1. cubic ZrRh (space group Pm-3m): PBE volume per atom 17.9 Å³ per atom; vs measured: volume 17.89 Å³/atom (diffraction)
2. trigonal ZnS (space group P3m1), +2.4% uniaxial deformation along [1-100]: PET-OMat-S (machine-learned potential) volume per atom 20.4 Å³ per atom; vs measured: unstrained ZnS (P63mc): volume 19.81 Å³/atom (diffraction)